Simulation summary

Ba$_{6}$Ni$_{5}$S$_{15}$ [No. 155] / DFT-HSE06 (remark: doubtful: a missing or small moment may come from starting with too little spin, or none) / computed E$_{g}$ 0.00 eV
Bi2AsSe2 [C2/m], at 8 GPa / LC-ωPBE (remark: doubtful) / computed E$_{g}$ 3.62 eV
BaAuZn2Si [I4mm] / r²SCAN+rVV10 / computed E$_{g}$ 0.00 eV
Pb$_{2}$Zn$_{4}$SSe$_{5}$ [No. 8] / r²SCANh / computed E$_{g}$ 2.06 eV
GeIn$_{2}$Te$_{4}$ [No. 166] / rev-vdW-DF2 / computed E$_{g}$ 0.00 eV
BaNb$_{2}$O$_{6}$ [No. 51] / DFT-r2SCAN / computed E$_{g}$ 2.33 eV; vs observed: BaNb2O6 (C2221): band gap = 3.84 eV (powder, diffuse reflectance)
C$_{2}$H$_{4}$N$_{2}$Se$_{2}$ [No. 14], P = 2 GPa / HSE06+D3 / computed E$_{g}$ 2.63 eV
Nb$_{3}$Hf$_{3}$GeSi$_{2}$ [No. 189], using the Zr$_{3}$Hf$_{3}$GeSi$_{2}$ cell parameters / GAM / computed E$_{g}$ 0.00 eV